Computed values

crystal & symmetry & system & theory & remark & result & experimental value \\
\hline
Ag₆Mo₁₀O₃₃ & No. 2 & - & HSEsol & it relaxed far from the starting structure & calculated least direct gap 3.37 eV & - \\
ferberite (iron(II) tungstate) & No. 13 & - & r2SCANh & - & formation energy -2.10 eV/atom & formation enthalpy -276 kcal/mol (298 K) \\
Ga2Sn2S5 & Pna21 & - & optB86b-vdW & - & formation energy -0.64 eV/atom & - \\
SnP2S6 & R3 & - & PBE0 & - & calculated least direct gap 3.23 eV & - \\
SnNb2O6 & C2/c & - & RPBE & - & calculated band gap 2.04 eV & band gap 2.3 eV \\
RbCuZrSe3 & Cmcm & - & rev-vdW-DF2 & - & lattice constant a 3.896 Å; lattice constant b 15.102 Å; lattice constant c 10.185 Å & a = 3.895 Å (single crystal, 293 K, single-crystal X-ray diffraction, on the paper's own axes) \\
Cd2SnO4 & Pbam & on the r2SCAN structure & G0W0@r2SCAN & - & calculated least direct gap 2.25 eV & - \\
BaGa₂O₈Si₂ & No. 15 & - & revPBE+D3 & - & formation energy -2.49 eV/atom & - \\
CaCu5-type lanthanum pentanickel & - & - & LAK & - & formation energy -0.15 eV/atom & formation enthalpy -157.8 kJ/mol (298 K, direct reaction calorimetry) \\
cadmium(II) chloride & No. 166 & - & LAK & - & volume 25.9 Å³/atom & volume 24.94 Å³/atom (diffraction) \\
rock-salt YbS & Fm-3m & - & B3LYP & - & elastic constant C33 126 GPa; elastic constant C44 35.9 GPa; elastic constant C66 35.9 GPa & - \\
V2C & Pbcn & - & r2SCAN+D4 & - & formation energy -0.58 eV/atom & V2C (phase not stated): formation enthalpy -147.5 kJ/mol (298 K) \\
rock-salt ytterbium monotelluride & - & - & r2SCANh & - & calculated band gap 0.56 eV & band gap 1.7 eV (lower end of a quoted experimental range) \\
AgRb₂S₄V & No. 70 & - & r2SCANh & - & volume 28.6 Å³/atom & volume 28.16 Å³/atom (diffraction) \\
zinc-blende indium(III) arsenide & No. 216 & using the r2SCAN-rVV10 relaxed structure & DD-r2SCANH & without spin–orbit coupling, which may invert its bands & calculated band gap 0.44 eV & band gap 0.35 eV (zincblende, 300 K) \\
ferrous sulphate & No. 62 & - & vdW-DF-cx & - & spin moment of Fe 3.30 μB & FeSO4 (CrVO4 type, Cmcm): ordered moment 4.1 μB (for Fe) \\